Computed values

Formula, Symmetry, System, experimental value, Method, Mean atomic volume [Å³/atom]
KLaSnTiO6, "F-43m, no. 216", -, -, PBEsol, 12.5
trigonal Te, -, -, volume 33.77 Å³/atom (diffraction), r2SCAN, 35.7
berthierite (FeSb2S4), -, -, volume 21.77 Å³/atom (diffraction), PET-OMAD-S (machine-learned potential), 19.0
SiGe, "P3m1, no. 156", -, -, Tersoff (force field), 21.3
InGaAlAs3, "P3m1, no. 156", -, -, PBE, 25.5
HfWTi3C5, "R3m, no. 160", biaxially strained by -0.5% in the (0001) plane, -, PBE, 10.6
PtNi7Si8, "Cm, no. 8", -, -, PBE, 12.6
orthorhombic SnS, "Pnma, no. 62", biaxially strained by -3% in the (100) plane, unstrained SnS (Pnma): volume 24.19 Å³/atom (diffraction), rev-vdW-DF2, 23.5